Simulation summary

HSE06 run on AuAg3 (P-6m2) finished: average DOS within approximately ±0.2 eV of the Fermi level = 0.237 states/eV per atom, ⟨v_F⟩ = 14.55 10⁵ m/s
r2SCAN run on CuAu-type NbIr finished: mean atomic volume = 15.8 Å³/atom; vs experiment: volume 15.65 Å³/atom (diffraction)
r²SCAN+D4 run on Ba4CaTe5 (I4/mmm) finished: theoretical minimum direct energy gap = 1.932 eV
r2SCAN run on Rb4HCl2Br (P2/m) finished: mean distance d_avg of the 6 nearest atoms from the Rb site = 3.307 angstrom
r2SCAN run on Cu2Ga2STe3 (C2) finished: mean atomic volume = 24.9 Å³/atom
r2SCAN run on CaNi4O8 (R-3m), +0.5% biaxial strain in the (0001) plane finished: lattice parameter along the a axis = 5.686 angstrom, c = 16.64 angstrom, ρ = 4.309 g/cm^3, mean nearest-neighbour distance = 1.923 angstrom, shortest Ca–neighbor distance in the first coordination shell = 2.365 angstrom, distance from calcium to the furthest atom in its first coordination sphere = 2.365 angstrom
vdW-DF2 run on CdZn3SiO6 (R3m) finished: mean atomic volume = 12.5 Å³/atom
r2SCAN run on MgRh5 (R32), +1.2% biaxial strain in the (0001) plane (remark: without LO-TO splitting) finished: highest optical phonon frequency at Γ = 329 cm⁻¹